Calculated properties

compound; symmetry; theory; remark; result; measured
Y6Ir5; Immm, No. 71; r2SCAN; -; net moment 0.00 μB/atom; -
Sc4AsTe3; Cmmm; r2SCAN; -; energy of formation -1.39 eV/atom; -
TbTeBr; Pmmn; HSE06; 4f levels left out; "calculated least direct gap 2.06 eV; calculated band gap with spin-orbit coupling 1.76 eV"; -
alpha-titanium; -; r2SCAN, at 300 K with vibrations; -; volume at 300 K with vibrations by r2SCAN 17.44 Å³ per atom; volume = 17.64 Å³/atom (diffraction)